{"formula": "As2OSeS", "sg": "C2/m, No. 12", "xc": "r2SCAN+D3(BJ)", "remark": "doubtful: the cell and its end members may not have kept one structure", "ΔE_mix vs. C2/m As2OS2 and C2/m As2OSe2 [meV atom⁻¹]": -5.269}
{"formula": "Ti2Co", "sg": "I4/mmm, No. 139", "xc": "SevenNet-l3i5 (machine-learned potential)", "mean atomic volume [Å3/atom]": 14.5, "experiment": "Ti2Co (Fd-3m): volume = 12.70 Å³/atom (diffraction)"}
{"formula": "scheelite SrWO4", "case": "Lu substituting for Sr (LuSr), doped with 25% lutetium", "xc": "r2SCAN+rVV10", "net μ_spin per cell [μB]": 1}
{"formula": "Na2TiTeO6", "sg": "R-3", "case": "neutral Ti-on-Te antisite, 40-atom cell", "xc": "HSE", "remark": "doubtful: the run may have ended in a false, metastable or unconverged electronic or spin state", "calculated widest band gap in the vicinity of the Fermi level [eV]": 2.966, "calculated HOMO-LUMO gap [eV]": 0.000, "net μ_spin per cell [μB]": 0.500, "largest on-site spin moment [μB]": 0.090}
{"formula": "K2CdSnS4", "sg": "I-42m, No. 121", "xc": "r²SCAN", "mean atomic volume [Å3/atom]": 25.7}
{"formula": "RuIrO4", "sg": "I41md, No. 109", "case": "(110) surface plane, slab thickness = 11.2 Å", "xc": "r2SCAN+rVV10", "work function [eV]": 5.93}
{"formula": "Ba2LaTaO6", "sg": "R-3, No. 148", "case": "Sr substituting for La (SrLa), 1 of 4 replaced", "xc": "r2SCAN+rVV10", "net μ_spin per cell [μB]": 1, "largest on-site spin moment [μB]": 0.063}
{"formula": "SrCu2Al3", "sg": "Cmcm", "case": "neutral Cu vacancy, 24-atom cell", "xc": "r²SCAN", "mean density of states in a window of roughly ±0.4 eV centred on E_F [states/eV per atom]": 0.277}
{"formula": "InAlBSb3", "sg": "Imm2, No. 44", "xc": "LAK", "mean density of states in a window of roughly ±0.4 eV centred on E_F [states/eV per atom]": 0.054}
{"formula": "ScZrPSe", "sg": "R3m", "case": "neutral P-on-Se antisite, 52-atom cell", "xc": "LDA", "mean density of states in a window of roughly ±0.4 eV centred on E_F [states/eV per atom]": 0.347}
{"formula": "Rb2InBiBr5Cl", "sg": "P1, No. 1", "xc": "PET-MAD-S 1.6 (machine-learned potential)", "mean atomic volume [Å3/atom]": 38.8}
{"formula": "TiRh2", "sg": "Pnma", "case": "(001) surface, 15.6 Å film", "xc": "r2SCAN+SOC", "work function [eV]": 4.36}
{"formula": "Sc2Mn2CSi2", "sg": "I4/mmm", "xc": "GGA-PBEsol", "elastic modulus C13 [GPa]": 54.68, "elastic modulus C33 [GPa]": 302.4, "elastic modulus C44 [GPa]": 68.56, "largest on-site spin moment [μB]": 0.506, "Poisson's ratio from the Hill-averaged bulk and shear moduli": 0.234, "speed of sound (longitudinal, polycrystalline) [km/s]": 7.931}
{"formula": "Bi2Si3S9", "sg": "P63/m, No. 176", "xc": "LDA", "remark": "doubtful: it includes the strain energy of another functional's geometry", "E_f [eV/atom]": -0.51}
{"formula": "CdZnO2", "sg": "I-42d, No. 122", "case": "Al substituting for Zn (AlZn), 1 of 8 replaced", "xc": "HSE", "calculated widest band gap in the vicinity of the Fermi level [eV]": 1.362, "calculated HOMO-LUMO gap [eV]": 0.000}
{"formula": "A15 Nb3Al", "sg": "Pm-3n, No. 223", "case": "Ga substituting for Al (GaAl), doped with 12.5% gallium", "xc": "r2SCAN-L", "remark": "doubtful: the cells may differ in a second way, such as a distortion that only some of them made, so their differences needn't come from the stated change", "mean density of states in a window of roughly ±0.4 eV centred on E_F [states/eV per atom]": 1.252}
{"formula": "Sr3Si2As4", "sg": "C2/c, No. 15", "case": "(001) surface plane, slab thickness = 9.3 Å", "xc": "GGA-PBEsol", "CBM depth below vacuum [eV]": 3.33}
{"formula": "Y3CuO6", "sg": "P-1, No. 2", "xc": "r2SCAN+D3(BJ)", "effective mass of electrons [m_e]": 1.91}
{"formula": "Pt2PdGe4", "sg": "R-3m, No. 166", "xc": "r2SCAN+SOC", "mean density of states in a window of roughly ±0.2 eV centred on E_F [states/eV per atom]": 0.331}
{"formula": "CaMn4Al8", "sg": "I4/mmm, No. 139", "case": "Ni substituting for Mn (NiMn), doped with 12.5% nickel", "xc": "HSE", "mean density of states in a window of roughly ±0.4 eV centred on E_F [states/eV per atom]": 0.336, "spin polarization P close to the Fermi level [%]": -34.60, "net μ_spin per cell [μB]": 25.16, "largest on-site spin moment [μB]": 3.905}
{"formula": "LaNiBi", "sg": "F-43m, No. 216", "case": "(110) surface plane, slab thickness = 7.0 Å", "xc": "HSE", "calculated band gap [eV]": 0.27}
{"formula": "Sc2Te3", "sg": "C2/m, No. 12", "xc": "r2SCAN+SOC", "mean density of states in a window of roughly ±0.2 eV centred on E_F [states/eV per atom]": 0.046}
{"formula": "Ag3SbF12", "sg": "P-1", "xc": "r²SCAN", "calculated widest band gap in the vicinity of the Fermi level [eV]": 1.836, "calculated HOMO-LUMO gap [eV]": 0.017}
{"formula": "Ba4PBiO", "sg": "I4mm, No. 107", "xc": "HISS+SOC", "calculated E_g (direct) [eV]": 0.862, "m_h* (harmonic average over directions) [m_e]": 0.268}
{"formula": "L12 Pt3In", "xc": "LDA", "mean density of states in a window of roughly ±0.4 eV centred on E_F [states/eV per atom]": 0.711}
{"formula": "SrPdRhGe2", "sg": "P4/nmm, No. 129", "case": "neutral Ge-on-Pd antisite defect (GePd), supercell of 30 atoms", "xc": "GGA-PBEsol", "mean density of states in a window of roughly ±0.4 eV centred on E_F [states/eV per atom]": 0.378}
{"formula": "LaPtGe2", "sg": "Cmcm, No. 63", "case": "(001) surface plane, slab thickness = 6.6 Å", "xc": "r²SCAN", "work function [eV]": 3.82}
{"formula": "Ca3YHf2As6", "sg": "C2/m", "case": "neutral Ca vacancy (site 2 of 2), 36-atom cell", "xc": "r²SCAN", "mean density of states in a window of roughly ±0.4 eV centred on E_F [states/eV per atom]": 0.369}
{"formula": "cubic perovskite BaMoO3", "sg": "Pm-3m", "case": "Sc substituting for Mo, 1 in 8", "xc": "LDA", "remark": "doubtful: it includes the strain energy of another functional's geometry", "ΔE_sub [eV]": -4.17}
{"formula": "Mg2CdZnSe4", "sg": "P3m1", "case": "Sb substituting for Cd, 1 in 4", "xc": "HSE", "ΔE_sub [eV]": 3.02}
{"formula": "La3Cu3Bi4", "sg": "I-43d", "case": "As substituting for Bi, 1 in 16", "xc": "r²SCAN", "lattice parameter a [angstrom]": 10.05, "⟨d_NN⟩ (dopant site, 3-fold coordination) [angstrom]": 2.614, "ΔV/V (per-atom volumes) [%]": -1.059}
{"formula": "InPS2Se2", "sg": "C2, No. 5", "case": "(100) surface plane, slab thickness = 14.7 Å", "xc": "r2SCAN-L", "ionization potential (IP) [eV]": 6.02}